Calculated properties

Compound & Space group & Case & Method & Remark & Result & expt. \\
\hline
Sr$_{3}$Bi$_{2}$O$_{8}$ (strontium bismuth oxide) & #166 & - & HSE & - & theoretical energy band gap 2.89 eV & - \\
rutile tin dioxide & #136 & +1.6% uniaxial strain along [110] & PET-OMat-S (machine-learned potential) & - & mean atomic volume 12.8 A^3/atom & unstrained SnO2 (P42/mnm): volume = 11.91 Å³/atom (diffraction) \\
NbHfS$_{4}$ (niobium hafnium sulfide) & #187 & - & rVV10 & without LO-TO splitting & highest-frequency Γ mode without LO–TO splitting 371 cm^-1 & - \\
CaPtSiGe2 & I4mm & - & HISS & without LO-TO splitting & highest-frequency Γ mode without LO–TO splitting 374 cm^-1 & - \\
beryllium sulfide & #136 & +4.5% biaxial strain in the (001) plane & mBJ & - & theoretical energy band gap 4.64 eV & unstrained BeS (F-43m): band gap = 5.5 eV \\
Mg$_{2}$CdO$_{3}$ (magnesium cadmium oxide) & #164 & at 6 GPa & r²SCAN & - & lowest optical phonon frequency at Γ (imaginary shown as negative) 141.6 cm^-1; orientation-averaged phonon thermal conductivity at 300 K 14.06 W/m·K; κ$_{L}$ (⊥ c, 300 K) 15.43 W/m·K; direction-averaged lattice contribution to the thermal conductivity at 300 K with every element isotopically pure 14.68 W/m·K & - \\
CSi$_{3}$ & #186 & - & PET-MAD-S 1.6 (machine-learned potential) & - & mean atomic volume 14.6 A^3/atom & - \\
SrMgAg5 & I-4m2 & -1.5% uniaxial strain along [001] & HSE & - & density of states within about 0.2 eV of the Fermi energy 0.346 states/eV per atom; strain energy 1.249 meV per atom; applied uniaxial stress (σ > 0 for tension) -1.331 GPa & - \\